Computed values

Task: estimate the r²SCAN result for hexagonal Ni3In (P63/mmc).
Answer: lattice parameter along the a axis 5.288 Å, cell length c 4.185 Å, mass density 9.535 g/cc, average nearest-neighbor distance 2.518 Å, shortest Ni nearest-neighbour distance 2.475 Å and maximum first-shell bond length around nickel 2.813 Å
As measured, it has a = 5.32 Å (Ni3Sn type).

Q: What does GGA-PBEsol give for tetragonal MnFe2Ni (I4/mmm) (remark: doubtful)?
A: The lattice parameter along the a axis is 3.455 Å, the cell length c is 7.150 Å, the mass density is 8.769 g/cc, the average nearest-neighbor distance is 2.443 Å, the shortest Fe nearest-neighbour distance is 2.443 Å and the maximum first-shell bond length around iron is 2.486 Å.

Task: estimate the r²SCAN result for rhombohedral La2Ge2Se (R-3m) (at 2 GPa).
Answer: lattice parameter along the a axis 4.316 Å, cell length c 23.57 Å, mass density 6.578 g/cc, average nearest-neighbor distance 2.869 Å, shortest Se nearest-neighbour distance 3.111 Å and maximum first-shell bond length around selenium 3.111 Å

Task: estimate the GGA-PBEsol result for monoclinic In2Te (C2/m) (remark: doubtful).
Answer: lattice parameter along the a axis 13.11 Å

Q: What does HSE06 give for wolframite-type NiMoO4 (P2/c) (remark: not the ground state)?
A: The lattice parameter along the a axis is 4.604 Å, the unit-cell parameter b is 5.689 Å, the cell length c is 4.849 Å, the mass density is 5.718 g/cc, the average nearest-neighbor distance is 1.848 Å and the lattice angle β of the conventional cell is 90.76 °.

Task: estimate the r²SCAN result for monoclinic ordered CdS0.25Te0.75 (Cm).
Answer: lattice parameter along the a axis 14.98 Å, unit-cell parameter b 4.520 Å, cell length c 7.815 Å, mass density 5.516 g/cc, average nearest-neighbor distance 2.691 Å and lattice angle β of the conventional cell 100.3 °

Task: estimate the GGA-PBEsol result for LaY2In (Pmm2).
Answer: lattice parameter along the a axis 3.639 Å, unit-cell parameter b 4.689 Å, cell length c 6.840 Å, mass density 6.141 g/cc and average nearest-neighbor distance 3.279 Å

Task: estimate the r²SCAN result for Ba2CN2BrI (Cm) (at 1.5 GPa).
Answer: lattice parameter along the a axis 10.57 Å, unit-cell parameter b 4.690 Å, cell length c 7.785 Å, mass density 4.512 g/cc, average nearest-neighbor distance 2.272 Å and shortest Br nearest-neighbour distance 3.320 Å

Q: What does r²SCAN give for TiTaNbIr (F-43m)?
A: The lattice parameter along the a axis is 6.368 Å, the mass density is 13.22 g/cc, the average nearest-neighbor distance is 2.758 Å, the shortest Nb nearest-neighbour distance is 2.758 Å and the maximum first-shell bond length around niobium is 2.758 Å.

Task: estimate the GGA-PBEsol result for DyTi2Co2 (I4/mmm) (+1.5% uniaxial strain along [100]).
Answer: lattice parameter along the a axis 4.112 Å, cell length c 9.672 Å, mass density 7.639 g/cc, average nearest-neighbor distance 2.489 Å, shortest Co nearest-neighbour distance 2.245 Å and maximum first-shell bond length around cobalt 2.430 Å

Task: estimate the r²SCAN result for hexagonal Ti6AgSn (P-6m2).
Answer: lattice parameter along the a axis 5.809 Å, cell length c 4.775 Å, mass density 6.114 g/cc and average nearest-neighbor distance 2.884 Å

Q: What does r²SCAN give for trigonal MgCd2S3 (P-3m1) ((0001) in-plane biaxial strain of +3%)?
A: The lattice parameter along the a axis is 3.914 Å, the cell length c is 9.115 Å, the mass density is 4.741 g/cc, the average nearest-neighbor distance is 2.709 Å, the shortest Mg nearest-neighbour distance is 2.676 Å and the maximum first-shell bond length around magnesium is 2.676 Å.

Task: estimate the r²SCAN result for Nb4AuAlC2 (P-6m2).
Answer: lattice parameter along the a axis 3.145 Å, cell length c 13.82 Å, mass density 8.689 g/cc and average nearest-neighbor distance 2.355 Å

Q: What does r²SCAN give for wurtzite AlSb (P63mc) (-1.5% biaxial strain in the (0001) plane)?
A: The lattice parameter along the a axis is 4.294 Å, the cell length c is 7.233 Å, the mass density is 4.278 g/cc, the average nearest-neighbor distance is 2.650 Å, the shortest Al nearest-neighbour distance is 2.650 Å and the maximum first-shell bond length around aluminum is 2.680 Å.
In the lab, unstrained AlSb (cubic, F-43m) shows a density of 4.26 g/cm³ (298 K).

Task: estimate the r²SCAN result for tetragonal SrMgZnGa2 (I-4m2).
Answer: lattice parameter along the a axis 4.410 Å, cell length c 11.26 Å, mass density 4.804 g/cc and average nearest-neighbor distance 2.763 Å

Task: estimate the r²SCAN result for rhombohedral Ag3TaSSe3 (R3m).
Answer: lattice parameter along the a axis 8.638 Å, cell length c 11.00 Å, mass density 5.421 g/cc, average nearest-neighbor distance 2.455 Å, shortest Ta nearest-neighbour distance 2.315 Å and maximum first-shell bond length around tantalum 2.471 Å

Q: What does HSE06 give for SnTaNbO6 (Cm) (+1% biaxial strain in the (001) plane)?
A: The lattice parameter along the a axis is 10.05 Å, the unit-cell parameter b is 3.877 Å, the cell length c is 7.659 Å, the mass density is 5.962 g/cc, the average nearest-neighbor distance is 1.904 Å and the shortest Sn nearest-neighbour distance is 2.181 Å.

Q: What does r²SCAN give for B19 WIr (Pmma) (-2.25% biaxial strain in the (010) plane)?
A: The lattice parameter along the a axis is 4.357 Å, the unit-cell parameter b is 2.805 Å, the cell length c is 4.718 Å, the mass density is 21.66 g/cc, the average nearest-neighbor distance is 2.684 Å and the shortest Ir nearest-neighbour distance is 2.684 Å.
When WIr (Pmma) is measured, a = 4.452, b = 2.76, c = 4.811 Å (diffraction, on the paper's own axes).

Task: estimate the r²SCAN result for rhombohedral SrNiAuCd (R3m).
Answer: lattice parameter along the a axis 4.541 Å, cell length c 15.75 Å, mass density 8.071 g/cc, average nearest-neighbor distance 2.729 Å, shortest Sr nearest-neighbour distance 2.929 Å and maximum first-shell bond length around strontium 3.526 Å

Q: What does r²SCAN give for orthorhombic MgSe2 (Pnnm)?
A: The lattice parameter along the a axis is 5.245 Å, the unit-cell parameter b is 6.479 Å, the cell length c is 4.083 Å, the mass density is 4.362 g/cc and the average nearest-neighbor distance is 2.486 Å.

Q: What does r²SCAN give for orthorhombic Cd2SnO4 (under uniaxial strain of +1.5% in the [001] direction)?
A: The lattice parameter along the a axis is 5.577 Å, the unit-cell parameter b is 9.860 Å, the cell length c is 3.248 Å, the mass density is 7.578 g/cc, the average nearest-neighbor distance is 2.130 Å and the shortest O nearest-neighbour distance is 2.045 Å.
Measurements on Cd2SnO4 (Pbam) find a = 5.546, b = 9.888, c = 3.193 Å (diffraction, on the paper's own axes).

Task: estimate the r²SCAN result for B2 CoGa.
Answer: lattice parameter along the a axis 2.844 Å, mass density 9.289 g/cc, average nearest-neighbor distance 2.463 Å, shortest Co nearest-neighbour distance 2.463 Å and maximum first-shell bond length around cobalt 2.463 Å
Experiment gives it a = 2.88 Å (CsCl type).

Task: estimate the GGA-PBEsol result for rhombohedral ThCdNAs (R-3m).
Answer: lattice parameter along the a axis 4.149 Å, cell length c 32.59 Å, mass density 8.888 g/cc and average nearest-neighbor distance 2.446 Å

Task: estimate the HSE06 result for rhombohedral ordered Mg0.2Cd0.8Se (R3m) ((0001) in-plane biaxial strain of -2.4%).
Answer: lattice parameter along the a axis 4.216 Å, cell length c 53.91 Å, mass density 5.215 g/cc, average nearest-neighbor distance 2.612 Å, shortest Se nearest-neighbour distance 2.572 Å and maximum first-shell bond length around selenium 2.650 Å